* Y2Ca3S6 (space group #12): r²SCAN V/N 24 A^3/atom
* AlMn9 (space group #166): r²SCAN V/N 15 A^3/atom
* PbAl3CdAs5 (space group #160): r²SCAN V/N 26 A^3/atom
* Tc3PaB2 (space group #191): r²SCAN V/N 14 A^3/atom
* Ru8Al4Ge3Si3 (space group P4mm): r²SCAN V/N 14 A^3/atom
* Ir5Sr9O24 (space group #167): r²SCAN V/N 14 A^3/atom
* Sc23AgTe12S24 (space group #25): HSEsol V/N 24 A^3/atom
* ordered Ba3.5Sr0.5Pb3TiO12 (space group #155): HSE V/N 15 A^3/atom
* Sn5Cd2Te8 (space group #166): r²SCAN V/N 34 A^3/atom
* CuCdGeO4 (space group Pnma): HSE V/N 13 A^3/atom
* Mo4ErNa5O16 (space group #88): r²SCAN V/N 14 A^3/atom
* Pt7Ni3 (space group #12): r²SCAN V/N 14 A^3/atom
* YMgSi2Te6 (space group R3): r2SCAN+rVV10 V/N 31 A^3/atom
* La6MoO12 (space group R-3): r²SCAN V/N 16 A^3/atom
* Bi2Be4Zr3 (space group #164): r2SCAN+rVV10 V/N 18 A^3/atom
* cubic WNa2O4: HSE V/N 14 A^3/atom [experimental value: volume = 13.59 Å³/atom (298 K, diffraction)]
* Pt4Rh (space group #87): r²SCAN V/N 15 A^3/atom
* InPb2Te2I (space group #71): r2SCAN+rVV10 V/N 36 A^3/atom
* Nd11As11Se10 (space group #12): r2SCAN+rVV10 V/N 24 A^3/atom
* TiSb2 (space group #12): r2SCAN+rVV10 V/N 22 A^3/atom [experimental value: TiSb2 (I4/mcm): volume = 21.51 Å³/atom (293 K, diffraction)]
* Be4ThN4 (space group I4/m): r²SCAN V/N 9 A^3/atom
* BaSiB2O6 (space group #148): r2SCAN+rVV10 V/N 11 A^3/atom
* Cs2Cu6S5 (space group I4/mmm): r²SCAN V/N 20 A^3/atom
* CsNO3 (space group Pnma): r2SCAN+rVV10 V/N 17 A^3/atom [experimental value: CsNO3 (P31): volume = 17.70 Å³/atom (diffraction)]
* Cu5Sb4Te5 (space group Imm2): r²SCAN V/N 28 A^3/atom
* CsSbSe2 (space group #14): r²SCAN V/N 37 A^3/atom [experimental value: volume = 35.65 Å³/atom (diffraction)]
* SnCaTeO6 (space group #33): r2SCAN+rVV10 V/N 12 A^3/atom
* Al2V4O13 (space group C2/m): r²SCAN V/N 11 A^3/atom
* Mo2Tl3CsO8 (space group #164): r2SCAN+rVV10 V/N 20 A^3/atom
* TiCaSrO4 (space group #57): r²SCAN V/N 13 A^3/atom
* Sr3Y8AgF32 (space group Cm): r2SCAN0 V/N 13 A^3/atom
* Al3FeNb2 (space group #63): r²SCAN V/N 15 A^3/atom